According to DFT-HSE06, BeHgZn2S3Se in Cm has a calculated energy band gap of 2.15 eV. According to r²SCAN+D3(BJ), Rb2CdTiO4 in I-4 has an electron band mass of 0.64 m_e. According to rVV10, C18H8N4O2 in C2/m (at 2 GPa) has a cell volume per atom of 8.8 Å³/atom. Experimentally, C18H8N4O2 (C2/m) at ambient pressure has a volume of 10.04 Å³/atom (296 K, diffraction). According to DFT-PBEsol, Sn6Se5S in P-62m has a formation energy per atom of -0.38 eV per atom. According to vdW-DF-C09, BaAg2Ga in R-3m (remark: without LO-TO splitting) has an ω_max(Γ) of 165 1/cm. At the DFT-PBEsol level, Mo4Rh8Co3Ir in Cm shows a DOS near EF (about ±0.4 eV) of 0.812 states/eV per atom, a degree of spin polarisation around EF of 0.79 % and a maximum local spin moment of 0.793 Bohr magnetons. According to DFT-HSE06, AuHg4 in I4/mmm has a cell volume per atom of 22.9 Å³/atom. At the DFT-PBEsol level, CrMnPt6 in P4/mmm shows a formation energy per atom of -0.26 eV per atom. According to DFT-PBEsol, HfZrSi2O8 in P-42m has a cell volume per atom of 9.9 Å³/atom. According to MVS, SnZnS2 in P63mc (on the lattice of SnZnSe2) has an electron band mass of 0.48 m_e. At the evGW0@PBEsol level, Ge2Bi2Te5 in Cm (+1.6% biaxial strain in the (100) plane) shows a calculated energy band gap of 0.44 eV. According to AM05, KNbO3 in Amm2 (at 10 GPa) has a calculated min. direct gap of 2.508 eV. According to PET-OMat-S (machine-learned potential), Cd2Ga2O5 in R3m has a cell volume per atom of 13.2 Å³/atom. At the vdW-DF-C09 level, BaPbHgO2I2 in Cm (remark: doubtful) shows an electron band mass of 0.51 m_e. According to DFT-PBEsol, V5S4 in I4/m (+0.5% uniaxial strain along [001]) has a DOS near EF (about ±0.2 eV) of 0.629 states/eV per atom, a total energy per atom referenced to zero strain of 0.234 meV atom⁻¹ and a longitudinal stress in uniaxial tension (+) or compression (−) of 1.204 GPa. At the r²SCAN+D3(BJ) level, K2Se5 in C2/m shows a calculated energy band gap of 1.09 eV. At the PBEsol+DMFT level, Ni5Si in C2/m (on the lattice of Cu5Si) shows a largest long-lived d-shell local moment in the paramagnetic state of 0.213 Bohr magnetons, a largest instantaneous d-shell magnetic moment of 1.031 Bohr magnetons and a ratio of the quasiparticle effective mass to the band mass of 1.881. At the MS-B86bl level, beta-CoB4O7 (spins ferromagnetic) shows a calculated energy band gap of 2.12 eV. According to HSE06+D3, Ga3AlSe3S in P3m1 has a cell volume per atom of 24.3 Å³/atom. According to DFT-HSE06, Na4NiPtSe4 in Cm has a calculated min. direct gap of 2.361 eV. At the PBEsol0 level, K3MgZn2P3O12 in C2 shows a calculated energy band gap of 6.84 eV. According to DFT-r2SCAN, C6H2Cl2O4 in P21/c (+2% biaxial strain in the (001) plane, other dimensions held) has a harmonic mean of the directional hole effective masses of 3.624 m_e. According to DFT (LDA), CSe2 in Cmce has an electron band mass of 0.78 m_e. According to DFT-HSE06, Hf2ZrSiS8 in P-42m has a cell volume per atom of 19.2 Å³/atom.